Relaxed structures from a DFT study of 2H-MoS2 (P63/mmc) with Ti on 12.5% of the Mo sites (2.3×10²¹ cm⁻³); bulk layered crystal, periodic array of neutral dopants, at the undoped r2SCAN+rVV10 lattice

They can include metastable forms, forms that only their symmetry keeps from distorting, and reference structures, such as a clean host or a free molecule. Many lattices were held, and may come from another functional.

A doped cell (Mo7TiS16), relaxed in r2SCAN+rVV10 on the undoped crystal's lattice:
{"group": "P-6m2", "cell": {"a": 6.346, "c": 12.436}, "sites": [["Mo", "1e", "2/3", "1/3", 0], ["Mo", "3j", 0.1667, 0.3333, 0], ["Mo", "3k", 0.5001, 0.0003, 0.5], ["S", "2g", 0, 0, 0.1252], ["S", "2i", "2/3", "1/3", 0.3745], ["S", "6n", 0.0002, 0.5001, 0.1253], ["S", "6n", 0.1668, 0.3336, 0.3759], ["Ti", "1b", 0, 0, 0.5]]}
